Calculated properties

TASK gives MgCa3Se4 (Pm-3m) a hole mass (harmonic mean over directions) of 0.473 m_e. r²SCAN gives Zn2Mg3S5 (C2/m) a lowest optical phonon at the zone centre (negative if imaginary) of 56.51 cm⁻¹, a mean electronic relative permittivity of 6.123 and a long-wavelength refractive index (mean over directions) of 2.475. GGA-PBEsol gives TaInTe4 (P2/c) a formation energy of -0.14 eV/atom. GGA-PBEsol gives Ga4PSb3 (Cm) a volume of 26.2 Å³/atom. LDA (VWN) gives W5NbTa4 (P4/mmm) a density of states within about 0.2 eV of the Fermi level of 0.689 states/eV per atom. GGA-PBEsol predicts that Au3CuBa8 (C2/m) has a density of states within about 0.4 eV of the Fermi level of 0.902 states/eV per atom, a highest zone-centre vibration of the computed cell of 102.7 cm⁻¹ and an energy of mixing from Ba2Cu and Ba2Au in the I4/mmm structure of 0.301 meV/atom. BEEF-vdW predicts that CuAlWNb (Pmm2) (on the lattice of NbWIrCu) has a density of states within about 0.2 eV of the Fermi level of 0.693 states/eV per atom and a mean Fermi velocity of 3.038 10⁵ m/s. PET-OMat-S (machine-learned potential) predicts that MnVAs (P4/nmm) has a volume of 14.2 Å³/atom. Experimentally, it has a volume of 14.97 Å³/atom (diffraction). CAM-B3LYP gives wurtzite HgSe a calculated band gap of 2.05 eV. Experimentally, HgSe (F-43m) has a band gap of 0.0 eV (zero-gap material). r²SCAN gives Al2ScYN4 (C2/m) (+4.5% biaxial strain in the (001) plane, other dimensions held) (remark: doubtful: two programs disagree under PBEsol) a longest distance from Al to its first shell of neighbours of 2.337 Å. GGA-PBEsol gives PtTe2 (Pa-3) a volume of 23.8 Å³/atom. When PtTe2 (P-3m1) is measured, the volume is 24.43 Å³/atom (diffraction). HSE gives Cu2BeGeS4 (I-42m) a volume of 17.3 Å³/atom.